First-principles data

Calculations on monoclinic Al2In2N3P (Cm, monoclinic) (uniaxially strained by +0.5% along [001]) with PET-OMat-S+D3(BJ) (machine-learned potential) (remark: without LO-TO splitting) yield a highest optical phonon frequency at Γ of 678 1/cm.

With GGA-PBEsol, we obtain for orthorhombic tridymite (O2Si) (C2221, orthorhombic) ((100) in-plane biaxial strain of +1%) (remark: without LO-TO splitting) a highest optical phonon frequency at Γ of 1228 1/cm. Experimentally, unstrained O2Si (rutile (stishovite), P42/mnm) has a highest zone-centre phonon of 967 cm⁻¹ (Raman scattering).

Calculations on CaCu4In (F-43m) (+1.5% uniaxial strain along [001]) with GGA-PBEsol (remark: without LO-TO splitting) yield a highest optical phonon frequency at Γ of 258 1/cm.

With HSE, we obtain for AuAlTe2 (I-42d) (remark: without LO-TO splitting) a highest optical phonon frequency at Γ of 316 1/cm.

Calculations on monoclinic Pt2S7Sn2Te (Cm, monoclinic) (strained +3.6% in shear between [001] and [010]) with HSE (remark: without LO-TO splitting) yield a highest optical phonon frequency at Γ of 345 1/cm.

Calculations on K4Na2AsP (P-6m2) with r²SCAN (remark: without LO-TO splitting) yield a highest optical phonon frequency at Γ of 173 1/cm.

Calculations on tetragonal ordered PbS0.5Se0.5 (I41/amd, tetragonal) (2 GPa) with HSE (remark: without LO-TO splitting) yield a highest optical phonon frequency at Γ of 185 1/cm.

Calculations on trigonal ordered In0.25Al0.75P (P3m1, trigonal) with r²SCAN (remark: without LO-TO splitting) yield a highest optical phonon frequency at Γ of 462 1/cm.

Calculations on LuNbO4 (P21/c) with SevenNet-0 (machine-learned potential) (remark: without LO-TO splitting) yield a highest optical phonon frequency at Γ of 761 1/cm.

Calculations on monoclinic AgAl6 (C2/m, monoclinic) with MACE-MPA-0 (machine-learned potential) (remark: without LO-TO splitting) yield a highest optical phonon frequency at Γ of 261 1/cm.

With GGA-PBEsol, we obtain for tetragonal BaCl4Pb (P4/mmm, tetragonal) (remark: without LO-TO splitting) a highest optical phonon frequency at Γ of 201 1/cm.

With GGA-PBEsol, we obtain for rhombohedral AsCdSeY (R3m, rhombohedral) (remark: without LO-TO splitting) a highest optical phonon frequency at Γ of 218 1/cm.

With r²SCAN, we obtain for Na2AgI3 (Immm) (remark: without LO-TO splitting) a highest optical phonon frequency at Γ of 140 1/cm.

With SevenNet-0 (machine-learned potential), we obtain for orthorhombic SeSnSrTe (Pmm2, orthorhombic) (remark: without LO-TO splitting) a highest optical phonon frequency at Γ of 115 1/cm.

Calculations on monoclinic Cd2CsKPo2S (Cm, monoclinic) (under biaxial strain of +3.6% in the (001) plane, other dimensions fixed) with GGA-PBEsol (remark: without LO-TO splitting) yield a highest optical phonon frequency at Γ of 290 1/cm.

With SevenNet-0 (machine-learned potential), we obtain for monoclinic CaPd3Si6Sr2 (C2/m, monoclinic) (at the lattice parameters of Sr2CaNi3Si6) (remark: without LO-TO splitting) a highest optical phonon frequency at Γ of 372 1/cm.

Calculations on CaNiC (P42/mmc) (on the lattice of CaNiN) with SevenNet-0 (machine-learned potential) (remark: without LO-TO splitting) yield a highest optical phonon frequency at Γ of 993 1/cm.

With PET-MAD-S 1.6 (machine-learned potential), we obtain for tetragonal AuGa3Sc4 (P4/mmm, tetragonal) (remark: without LO-TO splitting) a highest optical phonon frequency at Γ of 245 1/cm.

Calculations on hexagonal InSc5 (P-62m, hexagonal) with PET-OMat-S (machine-learned potential) (remark: without LO-TO splitting) yield a highest optical phonon frequency at Γ of 209 1/cm.

Calculations on rock-salt NY (Fm-3m, cubic) (uniaxially strained by +3% along [001]) with GGA-PBEsol (remark: without LO-TO splitting) yield a highest optical phonon frequency at Γ of 226 1/cm.

Calculations on PbCdSSe (P63mc) (on the lattice of HgCdSSe) with r²SCAN (remark: without LO-TO splitting) yield a highest optical phonon frequency at Γ of 335 1/cm.

Calculations on orthorhombic ordered Mg0.5Hg0.5S (Pmn21, orthorhombic) with r²SCAN (remark: without LO-TO splitting) yield a highest optical phonon frequency at Γ of 361 1/cm.

With r²SCAN, we obtain for trigonal SeTe5Zn6 (P3m1, trigonal) (remark: without LO-TO splitting) a highest optical phonon frequency at Γ of 222 1/cm.

With GGA-PBEsol, we obtain for trigonal Li6OTe2 (P-3m1, trigonal) (remark: without LO-TO splitting) a highest optical phonon frequency at Γ of 523 1/cm.